Calculated properties

A sulfur-for-oxygen substitution (next to 1 Se and 2 V) in triclinic H₂VSeO₅ in P1̄ (1 in 20) was studied in HSE06+D3(BJ) (remark: doubtful), where its calculated largest energy gap near the Fermi level equals 3.287 eV. Within OFR2, monoclinic Ta₁₂SbAs₁₇P₆ in Cm is found to have a density of states within about 0.4 eV of the Fermi energy of 0.142 states/eV per atom. Within r²SCAN, a copper-for-rhodium substitution (next to 2 Rh and 6 Sn) in rhombohedral Rh₃Sn₄ in R3̄m (1 in 12) is found to have an energy of substitution of 0.64 eV. The (100) face of orthorhombic Mg₅In in Amm2 (4.8 Å film) was studied in HSE03, where its work function equals 3.71 eV. A molybdenum-for-calcium substitution in monoclinic CaAl₂O₄ in P2₁/m (1 in 4) was studied in rVV10+U, where its total spin magnetic moment of the cell equals 4 Bohr magnetons and its largest local spin magnetic moment μ_spin equals 3.268 Bohr magnetons. Within HSE06, monoclinic CsAuSe₃ in C2/c is found to have a mean atomic volume of 35.0 Å³ per atom. In the lab, it shows a volume of 31.67 Å³/atom (diffraction). Within HSE06, neutral antisite tin on the antimony sublattice (site 2 of 2) in tetragonal Sc₈SnSb₅ in I4̄ (28-atom cell) is found to have a density of states within about 0.4 eV of the Fermi energy of 0.806 states/eV per atom. Within LDA, a neutral missing arsenic atom in monoclinic Sc₄BiAsSe₂ in P2/m (32-atom cell) is found to have a density of states within about 0.4 eV of the Fermi energy of 0.539 states/eV per atom.